{"formula": "SrS2", "sg": "Pnma", "xc": "hybrid DFT (HSE06)", "calculated smallest direct gap [eV]": 3.026}
{"formula": "LaCo", "sg": "P63/mmc", "case": "+1% biaxial strain in the (0001) plane, other dimensions held", "xc": "PBEsol+SOC", "remark": "doubtful", "net moment [μB per atom]": 0.27}
{"formula": "chalcopyrite silver aluminum selenide", "sg": "I-42d", "xc": "hybrid DFT (HSE06)", "mean electron mass [electron masses]": 0.16}
{"formula": "V2Er", "sg": "P6/mmm", "xc": "DFT-PBEsol", "density [g/cm³]": 8.732, "mean distance to the nearest neighbour [Å]": 2.704, "lattice constant a [Å]": 4.529, "lattice constant c [Å]": 2.882, "mean distance from the Er site to its 2 nearest neighbours [Å]": 2.882}
{"formula": "Bi2CaHg2Na2", "sg": "R-3m", "case": "biaxially strained by -2% in the (0001) plane", "xc": "DFT-PBEsol", "density of states within about 0.2 eV of the Fermi level [states/eV per atom]": 0.385, "energy relative to the unstrained cell [meV/atom]": 5.005, "mean in-plane stress, positive in tension [GPa]": -1.143}
{"formula": "monoclinic violet tungsten oxide", "case": "biaxially strained by +0.75% in the (001) plane", "xc": "DFT (r2SCAN)", "volume [Å³ per atom]": 13.3, "lab value": "unstrained W18O49 (P2/m): volume = 13.13 Å³/atom (diffraction)"}
{"formula": "W2IrRh3Al2", "sg": "Cmmm", "xc": "DFT-PBEsol", "energy of formation [eV per atom]": -0.63}
{"formula": "Ni4Hf3", "sg": "I4/mmm", "xc": "hybrid DFT (HSE06)", "density of states within about 0.2 eV of the Fermi level [states/eV per atom]": 0.626}
{"formula": "MoTa2Se4Te2", "sg": "P3m1", "xc": "r²SCAN+rVV10", "energy of formation [eV per atom]": -0.71}
{"formula": "AlCoRuMo", "sg": "Pmmm", "xc": "HSEsol", "density of states within about 0.2 eV of the Fermi level [states/eV per atom]": 0.252, "spin polarisation near the Fermi level [%]": 45.40, "largest spin moment on one atom [μB]": 1.750}
{"formula": "Mo3V", "sg": "Fm-3m", "case": "at 7.5 GPa", "xc": "DFT (r2SCAN)", "remark": "doubtful: two programs disagree under PBEsol", "refractive index at 589 nm": 3.763, "extinction coefficient at 589 nm": 3.872, "extinction coefficient at 193 nm": 3.326}
{"formula": "LiH4PCO3", "sg": "P21/c", "case": "ε_[010] = -2.4%, uniaxial", "xc": "r²SCAN+D3(BJ)-ATM", "mean electron mass [electron masses]": 0.60}
{"formula": "Pt2RhAl3", "sg": "P4/mmm", "xc": "DFT (r2SCAN)", "density of states within about 0.2 eV of the Fermi level [states/eV per atom]": 0.368}
{"formula": "Mn2PbF6", "sg": "P-31m", "case": "ferromagnetic configuration", "xc": "LAK", "remark": "doubtful: it includes the strain energy of another functional's geometry", "energy of formation [eV per atom]": -2.97}
{"formula": "BiAg6Au2", "sg": "Immm", "case": "at 6 GPa", "xc": "DFT-PBEsol", "calculated band gap [eV]": 0.00}
{"formula": "Pt2SnS2Se4", "sg": "P3m1", "case": "ε_[0001] = -0.75%, uniaxial", "xc": "rev-vdW-DF2", "calculated band gap [eV]": 0.00}
{"formula": "Al6NP4As", "sg": "P3m1", "case": "at 6 GPa", "xc": "M06-SX", "calculated smallest direct gap [eV]": 1.227, "median energy of the optical transitions [eV]": 6.091}
{"formula": "AlWO4", "sg": "Cmmm", "case": "ε_[010] = -0.75%, uniaxial", "xc": "vdW-DF-cx", "calculated band gap [eV]": 0.00}
{"formula": "In3Ga2P2As3", "sg": "Imm2", "xc": "PET-OMat-S (machine-learned potential)", "volume [Å³ per atom]": 26.0}
{"formula": "AlInAuCuTe4", "sg": "I-4", "case": "biaxially strained by +0.8% in the (110) plane", "xc": "hybrid DFT (HSE06)", "lattice constant a [Å]": 6.226, "lattice constant c [Å]": 12.61, "density [g/cm³]": 6.202, "mean distance to the nearest neighbour [Å]": 2.657, "shortest distance from Au to its first shell of neighbours [Å]": 2.743, "longest distance from Au to its first shell of neighbours [Å]": 2.752}
{"formula": "W2MoSe3Te3", "sg": "P3m1", "case": "at 2 GPa", "xc": "r²SCAN+rVV10", "change in volume [%]": -4.331}
{"formula": "Ni3Co4Ag", "sg": "P3m1", "case": "biaxially strained by -2.25% in the (0001) plane", "xc": "DFT-PBEsol", "density of states within about 0.2 eV of the Fermi level [states/eV per atom]": 0.998, "spin polarisation near the Fermi level [%]": -66.44, "largest spin moment on one atom [μB]": 1.706, "energy relative to the unstrained cell [meV/atom]": 18.10, "mean in-plane stress, positive in tension [GPa]": -12.11}
{"formula": "Zn2Si2P3Bi", "sg": "C2", "xc": "PET-OMat-S (machine-learned potential)", "energy of formation [eV per atom]": -0.12}
{"formula": "In3AuAg12", "sg": "P4/mmm", "xc": "SOGGA", "volume [Å³ per atom]": 17.2}